Computed values

SrCuO2 (P4/mmm), on the lattice of CaCuO2 by GGA-PBEsol → mean nearest-neighbor separation 2.054 Å, average distance from the Sr site to its 8 nearest neighbors 2.478 Å
cubic Ga2YLaO6 (Fm-3m) by GGA-PBEsol → density 6.845 g/cm³, mean nearest-neighbor separation 2.074 Å, lattice parameter a 7.660 Å, average distance from the Ga site to its 6 nearest neighbors 1.915 Å
rhombohedral Mn2Sr3O8 (R-3m) by HSE03 → calculated energy gap 2.90 eV
hexagonal zinc sulfide, (0001) in-plane biaxial strain of -2.4% by PET-OMat-S (machine-learned potential) → volume 19.5 Å^3/atom; vs experiment: unstrained ZnS (P63mc): volume 19.81 Å³/atom (diffraction)
rutile hafnium oxide (P42/mnm) by r²SCAN (remark: doubtful) → stiffness matrix element C12 200.0 GPa
rhombohedral ZnCuNI (R3m) by SevenNet-0 (machine-learned potential) → lowest zone-center optical phonon frequency (negative if imaginary) -47.32 cm^-1
Li2CaGeO4 (I-42m), -1% biaxial strain in the (001) plane by GGA-PBEsol → strain energy per atom 1.229 meV atom⁻¹, mean biaxial stress (tension positive) -1.680 GPa
tetragonal NiMn3C (P4/mmm) by GGA-PBEsol (remark: doubtful) → E_f 0.02 eV/atom
ZrTi3O8 (P2/m) by GGA-PBE → min. O–1NN distance 1.976 Å, first-shell O bond distance (max.) 2.137 Å
tetragonal Sn2CO2 (I-4m2) by HSE06@PBE → calculated lowest direct band-gap energy E_dir 1.335 eV
orthorhombic IrPdSi2 (Pmm2), keeping the PdNiSi2 lattice by GGA-PBEsol → mean nearest-neighbor separation 2.356 Å, average distance from the Ir site to its 10 nearest neighbors 2.603 Å
trigonal PtSnSe4 (P-3m1), (0001) in-plane biaxial strain of +0.75% by r2SCAN+rVV10 (remark: doubtful: the gap is so narrow that the bands may be crossed or inverted) → calculated lowest direct band-gap energy E_dir 1.131 eV